Simulation summary

* CuSbPCl [#156]: PBE+D3(BJ) calculated direct band gap 0.818 eV
* Pb3Mg2S3Se2 [#160]: PET-OMat-S (machine-learned potential) V/N 24.3 Å³/atom
* SnGeSiN4 [#6], -1% uniaxial strain along [100]: DFT-PBEsol (remark: doubtful) hole effective mass mh* harmonically averaged over directions 3.661 m₀
* monoclinic caustic soda [#11]: DFT (r2SCAN) (remark: doubtful) hole effective mass mh* harmonically averaged over directions 1.454 m₀
* disilicon dinitride oxide (Si2N2O) [#36], -3% biaxial strain in the (001) plane: GW (G₀W₀@PBE) calculated band gap 7.57 eV
* MnHfO3 [R3c]: DFT (r2SCAN) (remark: not the ground state) largest atomic spin magnetic moment 4.504 μB
* MgCd2S2Se [P3m1]: PET-OMAD-S (machine-learned potential) V/N 25.1 Å³/atom
* normal spinel magnesium aluminium oxide: SCAN V/N 9.4 Å³/atom [observed: volume 9.45 Å³/atom (diffraction)]